DFT results

| compound | symmetry | case | method | remark | result | expt. |
|---|---|---|---|---|---|---|
| Cu2GeSe3 | P31m | - | SOGGA | - | density of states within about 0.4 eV of the Fermi energy 0.437 states/eV per atom | - |
| tetragonal NbTa5C4 | P4/m | - | r²SCAN | - | density of states within about 0.4 eV of the Fermi energy 0.395 states/eV per atom; highest phonon frequency at q = 0 for the cell used in the calculation 561.6 cm^-1; alloy formation enthalpy from the P4/mbm parent compounds Nb3C2 and Ta3C2 0.280 meV per atom | - |
| tetragonal InAu2Y3 | P4/mmm | - | HSEsol | - | density of states within about 0.4 eV of the Fermi energy 0.470 states/eV per atom | - |
| tetragonal Zn2Ca7SrBa2 | I4mm | with the lattice vectors of Ba2SrCa7Mg2 | GGA-PBEsol | - | density of states within about 0.4 eV of the Fermi energy 1.191 states/eV per atom | - |
| BaAgGe3 | Fmm2 | - | r²SCAN | - | density of states within about 0.4 eV of the Fermi energy 0.268 states/eV per atom; highest phonon frequency at q = 0 for the cell used in the calculation 200.8 cm^-1 | - |
| fluorite-type platinum dialuminide | Fm-3m | - | r²SCAN | doubtful | density of states within about 0.4 eV of the Fermi energy 0.327 states/eV per atom | - |
| orthorhombic Ir6Hf3InMg2 | Immm | - | optPBE-vdW | - | density of states within about 0.4 eV of the Fermi energy 0.289 states/eV per atom; alloy formation enthalpy from the Fm-3m parent compounds MgHfIr2 and InHfIr2 14.72 meV per atom | - |
| orthorhombic ZnPdRhAl | Imm2 | - | r²SCAN | - | density of states within about 0.4 eV of the Fermi energy 0.362 states/eV per atom | - |
| orthorhombic Cu2SrO3 | Pmmn | -1.5% strain applied along the [001] axis | BEEF-vdW | - | density of states within about 0.4 eV of the Fermi energy 0.328 states/eV per atom; energy relative to the unstrained structure 1.106 meV per atom; uniaxial stress σ (positive in tension) -1.403 GPa | - |
| hexagonal CuBa | P6_3/mmc | - | vdW-DF3-opt2 | - | density of states within about 0.4 eV of the Fermi energy 0.774 states/eV per atom | - |
| Fe6AlGaSi4 | I4/mmm | - | r²SCAN | - | density of states within about 0.4 eV of the Fermi energy 0.579 states/eV per atom; highest phonon frequency at q = 0 for the cell used in the calculation 453.6 cm^-1; alloy formation enthalpy from the P4/mmm parent compounds Fe3AlSi2 and Fe3GaSi2 -0.896 meV per atom | - |
| monoclinic Ga3LuY3B | Cm | - | GGA-PBEsol | - | density of states within about 0.4 eV of the Fermi energy 0.776 states/eV per atom; isotropic shear modulus μ (Hill approximation) 49.27 GPa; E_Hill 122.5 GPa; highest phonon frequency at q = 0 for the cell used in the calculation 385.6 cm^-1; Hill-averaged Poisson ratio 0.243; longitudinal sound velocity v_l (polycrystalline) 4.707 km s⁻¹ | - |
| tetragonal Zr2CO | P4/mmm | - | AM05 | - | density of states within about 0.4 eV of the Fermi energy 0.350 states/eV per atom; highest phonon frequency at q = 0 for the cell used in the calculation 554.8 cm^-1 | - |
| cubic GaIrFeTi | F-43m | - | AM05 | - | density of states within about 0.4 eV of the Fermi energy 0.352 states/eV per atom | - |
| pyrochlore Lu2V2O7 | Fd-3m | at 12 GPa | r2SCAN+SOC | - | density of states within about 0.4 eV of the Fermi energy 0.226 states/eV per atom; maximum local spin moment 0.999 Bohr magnetons; maximum on-site orbital magnetic moment (absolute value) 0.018 Bohr magnetons | Lu2V2O7 (Fd-3m) at ambient pressure: ordered moment = 0.95 μB (powder, for V, 5 K, SQUID saturation moment per V) |
| orthorhombic CuC2P3 | Cmcm | - | LDA | - | density of states within about 0.4 eV of the Fermi energy 0.314 states/eV per atom | - |
| ZrTi2N3 | P4/nmm | - | mBEEF | - | density of states within about 0.4 eV of the Fermi energy 0.382 states/eV per atom | - |
| trigonal Al5GaN5P | P3m1 | +3% biaxial strain in (0001), no Poisson relaxation | vdW-DF-cx | - | density of states within about 0.4 eV of the Fermi energy 0.060 states/eV per atom | - |
| Ti3Sn2S5Se5 | P3m1 | at 8 GPa | LDA | - | density of states within about 0.4 eV of the Fermi energy 0.288 states/eV per atom | - |
| triclinic In6N2P2SbAs | P1 | - | vdW-DF-cx | - | density of states within about 0.4 eV of the Fermi energy 0.087 states/eV per atom | - |
| cubic Be4TeO3 | P-43m | - | GGA-PBEsol | - | density of states within about 0.4 eV of the Fermi energy 0.199 states/eV per atom; isotropic shear modulus μ (Hill approximation) 50.62 GPa; E_Hill 134.4 GPa; Hill-averaged Poisson ratio 0.327; longitudinal sound velocity v_l (polycrystalline) 6.789 km s⁻¹; aggregate shear-wave velocity V_S 3.441 km s⁻¹ | - |
| orthorhombic Ni2VNb | Imma | - | r2SCAN+rVV10 | - | density of states within about 0.4 eV of the Fermi energy 0.781 states/eV per atom; alloy formation enthalpy from the P4/nmm parent compounds NbNi and VNi 39.05 meV per atom | - |
| Ti4Ta4Se3S | I4mm | - | optB88-vdW | - | density of states within about 0.4 eV of the Fermi energy 0.598 states/eV per atom | - |
| monoclinic Sc6As2PSe3 | C2/m | -1.2% strain applied along the [100] axis | HSE03 | - | density of states within about 0.4 eV of the Fermi energy 0.342 states/eV per atom; energy relative to the unstrained structure 1.420 meV per atom; uniaxial stress σ (positive in tension) -1.888 GPa | - |